Simulation summary

At the MACE-MPA-0 (machine-learned potential) level, SrNbO3 (space group Imma, No. 74) shows a V/N of 13 Å³/atom. As measured, SrNbO3 (Pnma) has a volume of 13.07 Å³/atom (diffraction).
At the PBE+U level, KMn4SbO7 (space group Cmc2_1, No. 36) shows a V/N of 14 Å³/atom.
According to CHGNet 0.3.0 (machine-learned potential), NbPtS4 (space group P2/m, No. 10) (at 6 GPa) has a V/N of 17 Å³/atom.
According to MACE-MPA-0 (machine-learned potential), Sr2PtO2S2 (space group Imm2, No. 44) (under uniaxial strain of +1% in the [001] direction) has a V/N of 20 Å³/atom.
At the GFN1-xTB (tight binding) level, InGa3N3Sb (space group P3m1, No. 156) ((0001) biaxial strain, ε = -0.8%) shows a V/N of 15 Å³/atom.
According to SevenNet-l3i5 (machine-learned potential), NbWCN (space group Fdd2) has a V/N of 11 Å³/atom.
At the LDA level, Hf6AlSiC4 (space group P-6m2, No. 187) shows a V/N of 14 Å³/atom.
At the non-SCC DFTB (tight binding) level, α-quartz SiO2 (space group P3221) (+1.2% biaxial strain in the (10-10) plane) shows a V/N of 13 Å³/atom. Experimentally, unstrained SiO2 (P3121) has a volume of 12.58 Å³/atom (diffraction).
According to PBE, ordered NaTa0.5Nb0.5O3 (space group P4mm, No. 99) has a V/N of 13 Å³/atom.
According to LDA, WMoO4 (space group P-6m2) has a V/N of 11 Å³/atom.
According to LDA, Ni2CN (space group P4/mmm, No. 123) has a V/N of 8 Å³/atom.
At the r²SCAN level, ordered In0.75Al0.25Sb (space group Cm, No. 8) (Cm ordered phase, 42% dissimilar pairs) shows a V/N of 34 Å³/atom.